| Crystal | Space group | System | Method | Remark | Result | experimental value |
|---|---|---|---|---|---|---|
| Y2ZnPt3 | R-3m | - | MS1 | - | density of electronic states g(E) within roughly 0.2 eV on either side of the Fermi level 0.457 states/eV per atom | - |
| berndtite (stannic sulfide) | P3̄m1 | (101̄0) in-plane biaxial strain of +1.6%, no out-of-plane cell relaxation | LDA | - | E_strain 2.859 meV atom⁻¹; direction-averaged in-plane stress σip (positive for tension) 1.415 GPa | - |
| Nb₂Ta | Fd3̄m | - | r2SCAN-L | - | cell volume per atom 18.6 Å³ per atom | - |
| C₄TaWZr₂ | Pmm2 | - | PBEsol | - | cell volume per atom 11.9 Å³ per atom | - |
| BaMgSSe | Pmm2 | - | HSE06 | - | cell volume per atom 27.1 Å³ per atom | - |
| LiSr4B3N6 | Im-3m | - | HSE06 | - | theoretical minimum vertical band gap 4.179 eV | - |
| K2AlH5 | P4/mmm | - | HSE06 | - | cell volume per atom 15.5 Å³ per atom | - |
| Cl₆Rb₂S | Fm3̄m | under uniaxial strain of +1% in the [111] direction | HSE06 | - | theoretical minimum vertical band gap 3.088 eV | - |
| BaO₆SnZr₂ | Imm2 | - | PBEsol | - | theoretical minimum vertical band gap 2.974 eV | - |
| CsLuS₂ | P6₃/mmc | - | WC | - | cell volume per atom 26.8 Å³ per atom | - |
| Al₂GaP₃ | I4̄m2 | under biaxial strain of +1% in the (001) plane | PBEsol | - | lowest optical phonon frequency at Γ (imaginary shown as negative) 107.4 cm⁻¹; κl,avg (300 K) 38.30 W/(m·K); lattice thermal conductivity κ⊥ (normal to c) at 300 K 42.90 W/(m·K); isotopically pure lattice thermal conductivity κ_pure at 300 K, averaged over x, y and z 39.08 W/(m·K) | - |
| BaCl₆In₂Pb | R3 | at the lattice parameters of SrIn₂PbCl₆ | PET-MAD-S 1.6 (machine-learned potential) | - | lowest optical phonon frequency at Γ (imaginary shown as negative) 24.19 cm⁻¹ | - |
| Ag₂Cl₆NaSc | R3 | - | PBEsol | - | total (electronic + ionic) dielectric constant 10.0 | - |
| beta-magnesium pyrovanadate | - | under uniaxial strain of +0.8% in the [100] direction | HSE06 | - | theoretical electronic band gap 4.30 eV | - |
| sodium indate | I4̄2d | - | M05 | - | theoretical electronic band gap 3.90 eV | NaInO2 (R-3m): band gap 3.9 eV (powder) |
| Rb2NaInI4 | P2/m | - | PET-MAD-S 1.6 (machine-learned potential) | - | cell volume per atom 43.4 Å³ per atom | - |
| tetragonal lead titanium oxide | P4mm | - | r²SCAN | - | one-third of the trace of the high-frequency dielectric tensor 5.941; long-wavelength refractive index n∞ averaged over polarisation directions 2.438; birefringence (ne − no) -0.065 | electronic permittivity 7 (300 K), refractive index 2.668 (ceramic, at 633 nm, 300 K, ellipsometry) |
| Hf2NbAlC4 | Pmmm | - | HSE06 | - | density of electronic states g(E) within roughly 0.2 eV on either side of the Fermi level 0.091 states/eV per atom | - |
| Ag₂Rb₂SeTe | P6̄m2 | - | LDA | - | VRH shear modulus G 17.85 GPa; modulus of elasticity (Hill average) 45.58 GPa; second-order elastic constant C11 86.72 GPa; second-order elastic constant C12 45.39 GPa; second-order elastic constant C13 15.26 GPa; second-order elastic constant C33 32.76 GPa | - |
| BrCl₂K | R3̄m | +3% shear deformation between [11̄00] and [0001] | vdW-DF2 | - | E_strain -0.088 meV atom⁻¹; σ_shear -0.034 GPa | - |
| Ca₂LaNiSr | P4/mmm | under biaxial strain of -1.5% in the (100) plane | HSE06 | - | theoretical electronic band gap 0.00 eV | - |
| Rb2LaYTe4 | P2/m | - | vdW-DF-cx | - | enthalpy of formation -1.53 eV atom⁻¹ | - |
| MoN2 | P63/mmc | - | PBEsol+DMFT | - | largest persistent d-electron local moment in the paramagnet 0.000 μ_B; largest instantaneous d-shell moment m_inst 1.666 μ_B | - |
| AgBi₂CoIn₂ | F222 | - | PET-OMat-S (machine-learned potential) | - | enthalpy of formation 0.15 eV atom⁻¹ | - |
| Br₂ClIn | P1 | - | r2SCAN+D4+SOC | - | theoretical electronic band gap 3.23 eV | - |
| Au2In2Sb | P-3m1 | - | r²SCAN | - | lowest optical phonon frequency at Γ (imaginary shown as negative) 47.81 cm⁻¹ | - |
| GaAl3N3P | Amm2 | - | PBEsol | - | bulk modulus 149 GPa | - |
| Fe₂MnTi₃ | P4/mmm | - | SCAN | doubtful: it includes the strain energy of another functional's geometry | enthalpy of formation -0.32 eV atom⁻¹ | - |
| NiPSr | P6̄m2 | at the lattice parameters of SrPtP | HISS | - | theoretical electronic band gap 0.00 eV | - |
| Ag₂S₂Se₂SiZn | Fmm2 | - | HSE06 | - | theoretical electronic band gap 1.56 eV | - |
| Br₆STl₂ | Fm3̄m | - | HSE06 | - | enthalpy of formation -0.41 eV atom⁻¹ | - |
| AgNa₂O₂Rb | Pnnm | - | HSE06 | - | crystal density 3.910 g/cm³; average nearest-neighbour interatomic distance 2.265 Å; lattice parameter along the a axis 5.637 Å; unit-cell parameter b 10.24 Å; unit-cell edge length c 3.991 Å; Ag-site bond length averaged over the 2 nearest neighbours 2.022 Å | - |